At the HSE06 level, B₂NP(112̄0) surface (P3m1) (5.8 Å film) shows a computed smallest direct gap of 1.875 eV. According to GGA-PBEsol, CuAg₃O₂ (R3̄m) has a volume of 16.1 Å^3/atom. According to GGA-PBEsol, the (11-20) surface of MgZn2S2Se (P3m1) (7.9 Å film) (remark: doubtful: it includes the strain energy of another functional's geometry) has a specific surface energy of 0.43 J m-2. At the GGA-PBE level, iron diantimonide(010) surface (Pnnm) (6.4 Å film) (remark: doubtful) shows a WF of 4.59 eV. At the PET-MAD-S 1.6 (machine-learned potential) level, InAlCTe (R3m) shows an E_form of 0.11 eV per atom. At the HSE06 level, the (11-20) surface of Cd2SSe (R3m) (4.3 Å film) shows a computed smallest direct gap of 2.918 eV. Experimentally, CoFe (Pm-3m) has a volume of 11.66 Å³/atom (diffraction). According to MEAM (force field), CoFe (Cmmm) has a volume of 11.4 Å^3/atom. At the LDA level, the neutral Bᵢ defect in NiCo₂Ge₂ (P3m1) (30-atom cell) shows a density of states N(E) averaged over approximately E_F ± 0.4 eV of 0.787 states/eV per atom. At the MACE-MPA-0 (machine-learned potential) level, MgZnSSe(112̄0) surface (R3m) (8.0 Å film) shows a specific surface energy of 0.39 J m-2. According to r²SCAN, L21 VMn₂Al(110) surface (4.1 Å film) (remark: doubtful) has a total magnetic moment per atom of 0.90 μB/atom. At the GGA-PBE level, WTi₃Se₅Te₃ (P3m1) shows a density of states N(E) averaged over approximately E_F ± 0.4 eV of 0.522 states/eV per atom. At the HSE03 level, a film, in (110) orientation, of indium(III) phosphide (about 8 Å thick, with Sb for the outermost P) shows an E_vac − E_CBM of 3.62 eV. According to vdW-DF-cx, the neutral V_P defect in Al₂PSb (R3m) (28-atom cell, from the pure elements) (remark: doubtful: it includes the strain energy of another functional's geometry) has an E_form of 3.31 eV. At the SevenNet-0+D3(BJ) (machine-learned potential) level, Na₂CeYSe₄ (C2/m) shows a K_0 of 41 GPa. At the GGA-PBE level, a neutral Li-on-Mn antisite in Li2MgMn3O8 (R-3m) (28-atom cell) shows a total spin magnetic moment of the cell of 12 Bohr magnetons and a largest atomic spin magnetic moment of 2.438 Bohr magnetons. In the lab, bulk TiH2 (Fm-3m) shows a band gap of 0 eV (metallic, no gap). At the optB88-vdW level, the (111) surface of δ-TiH2 (Fm-3m) (10.2 Å film) shows a computed band gap of 0.00 eV. According to r²SCAN, a neutral C vacancy (next to 3 Nb and 3 Zr) in ZrNb3C2N2 (P3m1) (32-atom cell) has a density of states N(E) averaged over approximately E_F ± 0.4 eV of 0.376 states/eV per atom. According to r²SCAN, the neutral V_O defect (site 5 of 7) in ScGaGeSiO₇ (P1) (33-atom cell) has a computed largest energy gap near the Fermi level of 3.969 eV and a computed occupied-unoccupied gap of 3.969 eV. At the revPBE+D3(BJ) level, Se substituting for As (site 2 of 4) in Ga5As4Sb (Cm) (1 in 12) (remark: doubtful: it includes the strain energy of another functional's geometry) shows an energy of substitution of 0.12 eV. According to GGA-PBEsol, lithium bismuthate(112̄0) surface (R3̄c) (5.4 Å film) has an E_vac − E_CBM of 6.46 eV. According to LDA, Co₂SiGe (P2₁) has an energy relative to the composition-weighted average of CoSi and CoGe in their P213 forms of 24.64 meV atom⁻¹. At the r²SCAN level, Sn₃Si₂CGe₄(100) surface (Imm2) (4.0 Å film) (remark: doubtful: it includes the strain energy of another functional's geometry) shows a specific surface energy of 0.64 J m-2. According to GGA-PBEsol, hafnium titanate (P2₁) has a volume of 10.1 Å^3/atom. According to GGA-PBE, Si₃CGe₂ (I4̄m2) (remark: doubtful: it includes the strain energy of another functional's geometry) has an E_form of 0.29 eV per atom.